Simulation summary

- CaBi2TiO6 (space group R3, no. 146), P = 6 GPa: PET-OMat-S+D3(BJ) (machine-learned potential) average volume per atom 13.2 A^3/atom
- La3AgAl3Ge2 (space group P-62m, no. 189): r2SCAN average volume per atom 23.4 A^3/atom
- Cd2Al (space group Cmmm, no. 65): r2SCAN+rVV10 average volume per atom 19.9 A^3/atom
- ZnWO4 (space group C2/c, no. 15): rVV10 average volume per atom 12.4 A^3/atom; vs experimental value: ZnWO4 (P2/c): volume = 11.03 Å³/atom (diffraction)